Benchmark for NaBa2Ni3O6 (Fmmm)

### Volume
| source | value | notes |
|---|---|---|
| PBE+U | 14.26 Å³/atom | calculated |
| measured | 13.98 Å³/atom | diffraction |